Simulation summary

KF (space group P63/mmc, hexagonal) / DFT (r2SCAN) / volume: 18.8 Å3/atom; vs experiment: KF (Fm-3m): volume = 19.11 Å³/atom (diffraction)
Ba2MoO5 (space group I4cm, tetragonal), (110)-oriented surface / DFT (r2SCAN) / γ_surf: 0.58 J/m²